PBEsol predicts that NbSTe [R3m] has a heat of formation of -0.79 eV per atom.
HSE06@PBE gives Al$_{7}$YN$_{8}$ [P4/mmm] (at a pressure of 1.5 GPa) a calculated minimum direct energy gap of 1.653 eV.
PBE gives HgLi$_{4}$GeO$_{4}$ [C2/m] (at a pressure of 6 GPa) a calculated band gap E$_{g}$ of 0.00 eV.
PBEsol gives Fe$_{2}$MoB$_{4}$ [Immm] (uniaxial strain ∥ [001]: +1.5%, transverse dimensions constant) a total magnetic moment per atom of 0.20 μB per atom.
PBE gives Ta$_{3}$HfC$_{4}$ [Pm-3m] a modulus of rigidity (Hill average) of 224.0 GPa, a VRH-averaged elastic modulus E of 540.3 GPa, an elastic modulus C$_{11}$ of 699.0 GPa, an elastic modulus C$_{12}$ of 109.7 GPa, an elastic modulus C$_{44}$ of 186.3 GPa and a Hill-averaged Poisson ratio of 0.206.
PET-OMat-S (machine-learned potential) gives Sc2V2GeSi [P4mm] (+2% uniaxial strain along [100]) a volume of 16.9 Å3/atom.
PET-MAD-S 1.6 (machine-learned potential) gives Zr$_{4}$CN$_{3}$ [Cmmm] a volume of 12.4 Å3/atom.
PBE gives Co$_{4}$Fe$_{2}$SbSi [R-3m] a total magnetic moment per atom of 1.20 μB per atom.
HSE06@PBE predicts that ordered Mg$_{0.25}$Zn$_{0.75}$S [P-43m] has a calculated minimum direct energy gap of 3.364 eV. When Mg0.25Zn0.75S (alloy, P63mc) is measured, the band gap is 3.95 eV (film, 300 K, optical transmission).
PBE+D3 predicts that Al2B2N3Sb [R3m] has a N(E) within ~0.2 eV of E$_{F}$ of 0.106 states/eV per atom.
PET-OMat-S (machine-learned potential) predicts that Pb$_{3}$Ge$_{3}$WO$_{12}$ [R3] (ε$_{biax}$ = +2% in the (0001) plane, all other strains zero) has an E(ε) − E(0) of 2.408 meV atom⁻¹ and an average in-plane stress (tensile positive) of 0.954 GPa.
PBEsol gives a sheet of MoTiTe$_{4}$ (-1% uniaxial strain along the shortest lattice vector) a calculated band gap E$_{g}$ of 0.00 eV.
LDA predicts that Bi$_{4}$Mn$_{2}$MgCa [Pmm2] has a largest atomic spin magnetic moment of 3.283 Bohr magnetons.
GFN1-xTB (tight binding) gives ordered Si$_{0.5}$Ge$_{0.5}$ [P-3m1] a bulk modulus B$_{0}$ of 78 GPa.
rev-vdW-DF2 gives hexagonal Ge$_{2}$Sb$_{2}$Te$_{5}$ (uniaxially strained by -0.5% along [1-100]) a volume of 30.1 Å3/atom.
SevenNet-0 (machine-learned potential) predicts that Sn$_{2}$W [P6$_{4}$22] has a volume of 20.0 Å3/atom.